DFT results

| Compound | Space group | System | Functional | Remark | Cell volume per atom [Å^3/atom] | experimental value |
|---|---|---|---|---|---|---|
| AgCuSnTi | F-43m, cubic | - | PET-OMat-S (machine-learned potential) | - | 17.3 | - |
| Ag2Al2Mg | C2/m, monoclinic | pressure: 3 GPa | PET-OMat-S (machine-learned potential) | - | 17.2 | - |
| BeCd4Te5 | R3m, rhombohedral | +2% strain applied along the [0001] axis | MACE-MPA-0 (machine-learned potential) | - | 34.1 | - |
| FLaS2Sr | P4/nmm, tetragonal | - | HSE06 | - | 24.3 | - |
| Nb2Ni | I4/mcm | - | rVV10 | - | 16.0 | - |
| Ga4NP3 | P6_3mc, hexagonal | - | PET-MAD-S 1.6 (machine-learned potential) | - | 17.7 | - |
| AlO3Y | P2_1/m, monoclinic | - | MACE-MPA-0 (machine-learned potential) | - | 13.8 | AlO3Y (P63/mmc): volume = 12.34 Å³/atom (diffraction) |
| Mg3Sb2 | P-3m1, trigonal | - | PBEsol+D3 | - | 25.1 | volume = 26.18 Å³/atom (diffraction) |
| AlPtY2 | Amm2, orthorhombic | - | PET-MAD-S 1.6 (machine-learned potential) | - | 23.9 | - |
| CsF4TlZn | I4mm, tetragonal | +3% strain applied along the [001] axis | LDA | - | 17.1 | - |
| HfSb2 | I4/mcm | - | MACE-MPA-0 (machine-learned potential) | - | 23.9 | HfSb2 (Pnnm): volume = 24.00 Å³/atom (diffraction) |
| Al5P3Se3 | Pmm2, orthorhombic | - | LDA | - | 21.8 | - |
| Cr3Sb8W | P422, tetragonal | biaxially strained by -2.4% in the (110) plane | optPBE-vdW | - | 20.7 | - |
| Cu4P2Sr | R-3m, rhombohedral | - | MS0 | - | 15.5 | - |
| Hf3O8Si | I-42m, tetragonal | - | SevenNet-0 (machine-learned potential) | - | 10.7 | - |
| 1T-PtS2 | P-3m1 | at 3 GPa | rev-vdW-DF2 | - | 17.0 | PtS2 (P-3m1) at ambient pressure: volume = 18.26 Å³/atom (diffraction) |
| ordered Zn0.75Cd0.25S | Amm2, orthorhombic | - | PBEsol+D3 | - | 21.4 | - |
| Al6P3AsSb2 | P3m1 | +0.5% uniaxial strain along [0001] | revTPSS | - | 23.8 | - |
| RbTaAs2 | I-42d | - | rSCAN | - | 35.8 | - |
| CoPd7 | Fm-3m | - | PBEsol | - | 14.2 | - |
| GeTiO4 | Cc | +2% biaxial strain in the (100) plane | r2SCAN | doubtful: the cells may differ in a second way, such as a distortion that only some of them made, so their differences needn't come from the stated change | 20.8 | - |
| GaLa3O | Pm-3m, cubic | - | PBEsol | - | 24.1 | - |
| Ge3Se6Sn2 | C2, monoclinic | - | r2SCAN+SOC | - | 25.5 | - |
| Mg2Se4TeZn3 | R3m, rhombohedral | - | PBEsol | - | 25.0 | - |